Task: estimate the DFT-r2SCAN result for Al4Ga2N5P (P3m1, trigonal).
Answer: computed energy band gap 0.00 eV

Q: What does DFT-r2SCAN give for LiAgGa2Te4 (lithium silver gallium telluride) (I-4, tetragonal)?
A: The minimum optical phonon frequency ω_min at the Γ point (imaginary modes negative) is 39.05 cm-1.

Q: What does r2SCAN+D4 give for ordered Mg0.5Cd0.5Se0.5S0.5 (Cc, monoclinic)?
A: The cell volume per atom is 25.4 Å3/atom.

Task: estimate the DFT-HSE06 result for the Zr-Ir-Co-Al compound ZrIrCoAl (F-43m, cubic) (+2.4% equibiaxial strain in (001)).
Answer: magnetization M 0.25 μB/atom

Task: estimate the r2SCAN+rVV10 result for BiGa3SeTe5 (Cm, monoclinic).
Answer: minimum optical phonon frequency ω_min at the Γ point (imaginary modes negative) 13.09 cm-1

Q: What does B3PW91 give for CuCrO2 (Cmcm) (-3% uniaxial strain along [100]) (remark: doubtful: the step to a band edge, which was taken from another method's bands, may not hold here)?
A: The computed energy band gap is 3.38 eV.
As measured, unstrained CuCrO2 (R-3m) has a band gap of 3.2 eV.

Task: estimate the MACE-MPA-0 (machine-learned potential) result for the V-Pt-Ga compound V2PtGa (P4/mmm, tetragonal).
Answer: cell volume per atom 13.9 Å3/atom

Q: What does DFT-r2SCAN give for the Hf-Zn compound HfZn (P4/mmm, tetragonal)?
A: The ρ is 11.49 g/cm^3, the mean nearest-neighbour distance is 2.840 angstrom, the a-axis lattice constant is 3.277 angstrom, the cell parameter along the c axis is 3.283 angstrom and the mean distance d_avg of the 12 nearest atoms from the Hf site is 2.985 angstrom.

Q: What does AM05 give for the Zr-Ag-Zn compound Zr2AgZn (P4/mmm, tetragonal)?
A: The heat of formation is -0.16 eV/atom.

Q: What does DD-RSH-CAM+SOC give for Y6MoO12 (R-3) (+1.5% shear strain between [11-20] and [1-100])?
A: The computed energy band gap is 4.77 eV.

Task: estimate the rVV10 result for YAcNa2Te3S (Pm, monoclinic) (remark: doubtful: it includes the strain energy of another functional's geometry).
Answer: ΔE_mix vs. P2/m Na2AcYS4 and P2/m Na2AcYTe4 37.52 meV per atom

Q: What does DFT-r2SCAN give for Ca3PIBr2 (P4/mmm, tetragonal)?
A: The cell volume per atom is 30.5 Å3/atom.

Q: What does HSE12 give for Ti2AlCu (P4/mmm)?
A: The computed energy band gap is 0.00 eV.

Task: estimate the DFT-PBEsol result for KScS2 (potassium scandium sulfide) (P-3m1, trigonal).
Answer: elastic stiffness coefficient c13 23.82 GPa, elastic stiffness coefficient c33 110.2 GPa, elastic stiffness coefficient c44 25.64 GPa, Voigt-Reuss-Hill Poisson ratio ν_VRH 0.253, longitudinal wave velocity of the polycrystalline aggregate 5.858 km/s and speed of sound (shear waves, polycrystal) 3.370 km/s

Q: What does HSE12s give for the In-Sn compound In7Sn2 (P-31m, trigonal) (+1.6% equibiaxial strain in (11-20))?
A: The computed energy band gap is 0.00 eV.

Q: What does DFT (LDA) give for Pb3O4 (Pbam) (+1.5% uniaxial strain along [010])?
A: The cell volume per atom is 15.9 Å3/atom.
Experimentally, unstrained Pb3O4 (P42/mbc) has a volume of 18.20 Å³/atom (293 K, diffraction).

Q: What does GLLB-SC give for ordered MgS0.5Se0.5 (R-3m, rhombohedral) (-2% equibiaxial strain in (0001))?
A: The computed E_g^dir is 4.848 eV.

Task: estimate the DFT-HSE06 result for the Bi-Pd compound Bi2Pd (I4/mmm, tetragonal).
Answer: heat of formation -0.30 eV/atom

Q: What does DFT (LDA) give for ScZn2BiO6 (scandium zinc bismuth oxide) (R3, rhombohedral) (remark: doubtful: it includes the strain energy of another functional's geometry)?
A: The heat of formation is -2.07 eV/atom.

Task: estimate the DFT (LDA) result for the Pd-Au-Sn compound PdAu4Sn (C2/m, monoclinic) (+1.5% equibiaxial strain in (010)).
Answer: cell volume per atom 17.3 Å3/atom

Task: estimate the DFT (LDA) result for CdCu2SiSeTe3 (Cm, monoclinic).
Answer: minimum optical phonon frequency ω_min at the Γ point (imaginary modes negative) 44.99 cm-1

Q: What does r2SCAN+rVV10 give for PbSTe (P63mc, hexagonal) (keeping the SnSTe lattice) (remark: without LO-TO splitting)?
A: The ω_max(Γ) is 201 cm-1.

Q: What does DFT-HSE06 give for Hf2GaO (hafnium gallium oxide) (P63/mmc, hexagonal)?
A: The elastic stiffness coefficient c33 is 239.5 GPa, the elastic stiffness coefficient c44 is 95.40 GPa, the Voigt-Reuss-Hill Poisson ratio ν_VRH is 0.267, the longitudinal wave velocity of the polycrystalline aggregate is 4.820 km/s, the speed of sound (shear waves, polycrystal) is 2.719 km/s and the θ_D from the mean sound velocity is 362.8 K.

Q: What does r2SCAN+D3(BJ)-ATM give for scheelite-type VScO4 (-2% equibiaxial strain in (110))?
A: The computed E_g^dir is 2.530 eV.
When unstrained VScO4 (I41/amd) is measured, the optical gap is 3.49 eV (77 K, lowest band of the luminescence excitation spectrum).

Q: What does rVV10 give for Ge3S5Se (Cm, monoclinic)?
A: The heat of formation is -0.25 eV/atom.

Q: What does r2SCAN+D3(BJ) give for AgN2Te (P-1, triclinic)?
A: The m_e* is 0.80 m_e.

Q: What does DFT-PBEsol give for VCr3S6 (vanadium chromium sulfide) (R-3, rhombohedral) (remark: not the ground state)?
A: The θ_D from the mean sound velocity is 482.0 K.

Task: estimate the r2SCAN+D3(BJ) result for CH2ClF (P21, monoclinic) (external pressure of 1 GPa).
Answer: cell volume per atom 11.8 Å3/atom
As measured, CH2ClF (P21) at ambient pressure has a volume of 13.39 Å³/atom (30 K, diffraction).

Q: What does SevenNet-0 (machine-learned potential) give for In2Sr3O5Se (P4/mmm, tetragonal)?
A: The minimum optical phonon frequency ω_min at the Γ point (imaginary modes negative) is -90.20 cm-1.

Task: estimate the SevenNet-0 (machine-learned potential) result for BiLi2SbS4 (P2/m, monoclinic).
Answer: heat of formation -0.70 eV/atom

Task: estimate the r2SCAN+D3(BJ)-ATM result for Li2AlRhO4 (lithium aluminum rhodium oxide) (P2/m, monoclinic).
Answer: computed E_g^dir 1.991 eV

Q: What does DFT-HSE06 give for CaBaOSe (P63mc, hexagonal) (remark: without LO-TO splitting)?
A: The ω_max(Γ) is 549 cm-1.